First-principles data

wurtzite boron phosphide, -0.8% uniaxial deformation along [11-20]
functional: DFT-r2SCAN
average volume per atom: 11.6 Å3/atom
observed: unstrained BP (F-43m): volume 11.68 Å³/atom (diffraction)

Zr3PdPt2Zn3In3 in Imm2, under 10 GPa pressure
functional: DFT-HSE06
electronic DOS in a window of about ±0.4 eV centered on the Fermi energy: 0.290 states/eV per atom

ScBiS3 in R3c, -1.6% uniaxial deformation along [1-100]
functional: DFT-HSE06
average lateral strain: 0.558 %

Sc3PdAl3Si2 in P-62m
functional: MACE-MPA-0 (machine-learned potential)
average volume per atom: 17.2 Å3/atom

NaOsF6 in R-3
functional: AM05
largest single-site spin moment (m_max): 2.162 μB

NaCuInGaTe4 in I-4
functional: DFT-HSE06
calculated VBM–CBM gap: 1.34 eV

TiPdPt in P63/mmc
functional: PET-OMAD-S (machine-learned potential)
remark: without LO-TO splitting
highest Γ-point phonon frequency: 256 cm⁻¹

PbGeSi4 in Cm
functional: EV93
calculated VBM–CBM gap: 0.26 eV

Cu2SiS3 in Cmc21, +2% uniaxial strain along [100], other dimensions held
functional: DFT-r2SCAN
lowest optical-branch frequency at the BZ center (negative for an imaginary mode): 66.91 cm⁻¹
average ε∞: 7.762
n_avg (long-wavelength limit, mean over directions): 2.786

SrMn2Sb2 in P-3m1
functional: DFT-r2SCAN
remark: not the ground state; doubtful: it relaxed to a cell whose proportions differ from the given one's by over 8%
calculated VBM–CBM gap: 0.00 eV

TiNb2Mo3 in Amm2
functional: DFT-PBEsol
calculated VBM–CBM gap: 0.00 eV

CaMg6Y in P-6m2
functional: AM05
electronic DOS in a window of about ±0.2 eV centered on the Fermi energy: 0.774 states/eV per atom

Ca2YS3 in P-3m1
functional: DFT (LDA)
lowest optical-branch frequency at the BZ center (negative for an imaginary mode): 127.2 cm⁻¹

Co2HfSi2 in I4/mmm, +3.6% [100]/[001] shear strain
functional: PBEsol+DMFT
largest local d moment surviving at long times in the paramagnet: 0.121 μB
largest unscreened (instantaneous) d-shell local moment: 1.347 μB
mass enhancement factor: 1.234

K2LaAgI6 in P-3m1
functional: DFT-r2SCAN
mass density: 3.979 g cm⁻³
average nearest-neighbour interatomic distance: 3.216 Å
a: 8.468 Å
unit-cell edge length c: 7.302 Å
K-site bond length averaged over the 12 nearest neighbours: 4.322 Å

H4NF-I, under 3 GPa pressure
functional: MS1
average volume per atom: 9.4 Å3/atom
observed: H4NF (P63mc) at ambient pressure: volume 10.17 Å³/atom (diffraction)

YCu2In in Fm-3m, same cell size and shape as HfCu2In
functional: rSCAN
calculated VBM–CBM gap: 0.00 eV

Ga2TeS4 in C2/m
functional: SevenNet-0+D3(BJ) (machine-learned potential)
ΔEf: -0.51 eV/atom

SrCdSi in P63/mmc
functional: DFT-HSE06
average volume per atom: 26.7 Å3/atom

WIn2SbO8 in Cmmm
functional: TPSS
electronic DOS in a window of about ±0.4 eV centered on the Fermi energy: 0.117 states/eV per atom

CaC2N2SeS in P-1
functional: MACE-MPA-0+D3(BJ) (machine-learned potential)
θD^el: 229.3 K

CdZn2Se3 in P3m1, under 3 GPa pressure
functional: GLLB-SC
calculated VBM–CBM gap: 1.77 eV

delafossite ScCuO2 in R-3m
functional: PET-OMAD-S (machine-learned potential)
K0: 143 GPa

Ca2ZnIn3 in Cm
functional: DFT-r2SCAN
electron-phonon resistivity at 300 K: 32.3 micro-ohm cm

Ba10LaEu in I4/mmm
functional: MACE-MPA-0 (machine-learned potential)
remark: without LO-TO splitting
highest Γ-point phonon frequency: 79 cm⁻¹

CdMg2Se2Te in Cmc21
functional: SOGGA11-X
calculated lowest direct band-gap energy E_dir: 4.538 eV

Ta2WB6 in R-3m
functional: DFT-r2SCAN
lowest optical-branch frequency at the BZ center (negative for an imaginary mode): 90.72 cm⁻¹

VHfTaC3 in P-3m1
functional: PET-OMAD-S (machine-learned potential)
elastic stiffness coefficient c44: 208.9 GPa
Voigt-Reuss-Hill Poisson ratio ν_VRH: 0.230
aggregate compressional wave velocity VP: 6.647 km s⁻¹
transverse sound velocity vt of the polycrystalline aggregate: 3.938 km s⁻¹
θD^el: 591.3 K

CoNi2Si3P6 in C2
functional: LAK
remark: doubtful: it includes the strain energy of another functional's geometry
enthalpy of mixing ΔH_mix from the P-4m2 end members NiSiP2 and CoSiP2: 3.083 meV atom⁻¹

chalcopyrite magnesium silicon arsenide in I-42d
functional: GLLB-SC
calculated VBM–CBM gap: 2.23 eV
observed: band gap 1.83 eV

Ti3Mg2 in R-3m, biaxial ε∥ = -0.8%, (0001) plane
functional: DFT-PBEsol
electronic DOS in a window of about ±0.2 eV centered on the Fermi energy: 1.275 states/eV per atom
DOS spin polarization near EF: -0.52 %
largest single-site spin moment (m_max): 0.769 μB
E(ε) − E(0): 1.095 meV atom⁻¹
avg. in-plane stress (+ = tension): -1.246 GPa

BeZn3TeS3 in R3m
functional: evGW0@r2SCAN
calculated lowest direct band-gap energy E_dir: 2.833 eV